Simulation summary

Mn4AuC2As [P-6m2], (11-20) surface, 5.9 Å film by r²SCAN+rVV10 → magnetic moment per atom 1.5 μB per atom
AgPt2 [P21/m], (1 0 0) slab, 8.1 Å film by r²SCAN+SOC (remark: doubtful: it includes the strain energy of another functional's geometry) → E_surf 1.4 J/m2
Cs2LiIrBr6 [P-3m1], (11-20) surface, 7.4 Å film by DFT (PBEsol) → E_vac − E_VBM 5.1 eV
K4PdP2S8 [P-1] by r2SCAN meta-GGA → unit cell dimension a 6.419 Å, cell length b 6.903 Å, c-axis lattice parameter 9.043 Å; vs measured: a = 6.38, b = 6.897, c = 8.999 Å (on the paper's own axes)
Ca2Cl5Rb [Immm] by DFT (PBEsol) → bulk elastic modulus 28 GPa
ZnGeO3 [Pnma], P substituting for Zn, 25% P by r2SCAN meta-GGA → M_tot per cell 1 μ_B, maximum spin magnetic moment on a single atom 0.189 μ_B
Ag2Cu2In [R-3m], (10-11) slab, 10.0 Å film by DFT (PBEsol) → E_surf 0.6 J/m2
Rh2ZnB [Cmcm], (110) surface, 8.4 Å film by r2SCAN meta-GGA → density of states within about 0.2 eV of the Fermi energy 0.401 states/eV per atom
AuCl4K [P21/c] by DFT-LDA → calculated widest gap in the density of states around EF 2.242 eV, calculated ε(lowest unoccupied) − ε(highest occupied) 1.312 eV
Hf2PdSi2 [Immm], (1 0 0) slab, 7.6 Å film by SevenNet-l3i5 (machine-learned potential) → E_surf 1.9 J/m2
ScPS4, neutral S vacancy (site 2 of 4) in a sheet, 36-atom cell, from the pure elements by DFT (PBEsol) → defect formation enthalpy ΔHf 1.3 eV
ordered Ba0.5Ca0.5O [Pnma] by HSE06 hybrid DFT → calculated lowest direct bandgap 4.267 eV